Calculations on B1 mercury telluride with r²SCAN+rVV10 yield a ΔHf of -0.06 eV/atom. When HgTe (F-43m) is measured, the formation enthalpy is -33.9 kJ/mol (298 K).
Calculations on AlBN2 (space group P3m1) (+1.5% shear strain between [1-100] and [11-20]) with DFT-PBE yield a lowest optical-branch frequency at the BZ center (negative for an imaginary mode) of 303.2 cm-1.
Calculations on thorium iridium silicide (ThIr₂Si₂) (space group P4/nmm, no. 129) (biaxially strained by +3% in the (001) plane, cell otherwise fixed) with DFT-r2SCAN (remark: without LO-TO splitting) yield a top zone-centre optical mode of 400 cm-1.
With MACE-MPA-0 (machine-learned potential), we obtain for lithium tin oxide (Li₂Sn₂O₅) (space group Ccc2, no. 37) (+1.5% [010] uniaxial strain, lateral dimensions fixed) a strain energy of 0.972 meV atom⁻¹ and a σ_uniaxial (tensile > 0) of 1.333 GPa.
Calculations on Ni2In3 (space group P-3m1) with DFT-PBE yield an atomic volume of 18.3 Å³/atom. When it is measured, the volume is 17.65 Å³/atom (diffraction).
With DFT-PBE, we obtain for CSi3 (space group P3m1) (+3.6% shear strain between [0001] and [1-100]) a density of states N(E) averaged over approximately EF ± 0.2 eV of 0.246 states/eV per atom and a mean Fermi velocity ⟨vF⟩ of 5.592 10⁵ m/s.
With rVV10, we obtain for As1 B2 N1 (space group C2/m, no. 12) an average As-site bond length (3 nearest neighbors) of 2.154 Å.
Calculations on LaYO₃ (lanthanum yttrium oxide) (space group P3m1, no. 156) with DFT-PBEsol (remark: without LO-TO splitting) yield a top zone-centre optical mode of 492 cm-1.
With DFT-PBE, we obtain for SrCaFeNbO6 (space group F-43m) (remark: doubtful) a total magnetic moment per atom of 0.27 μ_B/atom.
With PBE+D3, we obtain for B1 Ga1 P2 (space group R3m, no. 160) (+1.6% biaxial strain parallel to (0001)) an atomic volume of 16.3 Å³/atom.
Calculations on AgAl5S8 (space group F-43m) (at 6 GPa) with DFT-PBE yield an atomic volume of 17.7 Å³/atom.
With WC, we obtain for iron cobalt nickel boride (FeCo₂NiB₂) (space group Cm, no. 8) a total magnetic moment per atom of 0.60 μ_B/atom.